Sc2Ru4ZnGa in P4/mmm was studied in GGA-PBEsol (remark: without LO-TO splitting), where its ω<sub>max</sub>(Γ) equals 262 1/cm. α-elemental bismuth (-0.8% biaxial strain in the (11-20) plane) was studied in HSE12 (remark: without LO-TO splitting), where its ω<sub>max</sub>(Γ) equals 121 1/cm. Measurements on unstrained Bi (rhombohedral (A7), R-3m) find a highest zone-centre phonon of 98 cm⁻¹ (Raman). Within ωB97X, MgHgZn2Te4 in P3m1 is found to have a calculated electronic band gap of 5.39 eV. Mg<sub>3</sub>HgS<sub>4</sub> in Cmmm was studied in HSE06 hybrid DFT, where its lattice parameter along the a axis equals 7.474 Å, its lattice constant b equals 10.60 Å, its unit-cell parameter c equals 3.743 Å, its theoretical density equals 4.498 g/cc, its mean nearest-neighbour distance equals 2.614 Å and its min. Mg–1NN distance equals 2.580 Å. TiZn2Si in C2/m was studied in HSE12+SOC, where its calculated electronic band gap equals 0.00 eV. Within DFT-LDA, Si<sub>3</sub>Ge<sub>2</sub>Sn in I-4m2 (remark: doubtful: the gap is so narrow that the bands may be crossed or inverted) is found to have a calculated minimum vertical band gap of 0.144 eV. TiSiC<sub>2</sub> in P3m1 was studied in GGA-PBEsol (remark: doubtful), where its CBM effective mass equals 0.25 m_e. Within r2SCAN+rVV10, AuTlBr<sub>4</sub> in C2/m is found to have an E<sub>f</sub> of -0.67 eV/atom. Within GGA-PBEsol, CsKTe in P4/nmm is found to have a lowest Γ-point phonon frequency excluding acoustic modes (imaginary reported as negative) of 37.11 1/cm, a direction-averaged optical dielectric constant of 4.074 and a direction-averaged n(0) of 2.018. Within r2SCAN meta-GGA, Sr<sub>2</sub>CdSb<sub>2</sub> in Cmc2<sub>1</sub> (-0.5% uniaxial strain along [001]) is found to have a lowest Γ-point phonon frequency excluding acoustic modes (imaginary reported as negative) of 52.17 1/cm. PbHg<sub>2</sub>ZnS<sub>4</sub> in R3m was studied in HSE06 hybrid DFT, where its calculated electronic band gap equals 1.34 eV. Ca<sub>3</sub>GaO in Pm-3m was studied in HSE06 hybrid DFT (remark: doubtful: it includes the strain energy of another functional's geometry), where its E<sub>f</sub> equals -1.39 eV/atom. Within GGA-PBEsol, TiPtSi in F-43m (+1% biaxial strain in the (110) plane) is found to have an E<sub>strained</sub> − E<sub>unstrained</sub> of 2.915 meV per atom and a mean in-plane normal stress in the tension-positive convention of 2.986 GPa. InGa<sub>3</sub>PSb<sub>3</sub> in P3m1 (-1% uniaxial strain along [1-100]) was studied in GGA-PBEsol, where its calculated electronic band gap equals 0.00 eV. CdZnSeTe in I2<sub>1</sub>2<sub>1</sub>2<sub>1</sub> was studied in HSE06 hybrid DFT, where its volume equals 28.9 Å³/atom. Within r2SCAN+D3(BJ), HfZrSnSe<sub>6</sub> in P312 (-0.5% biaxial strain in the (0001) plane) is found to have a volume of 25.8 Å³/atom.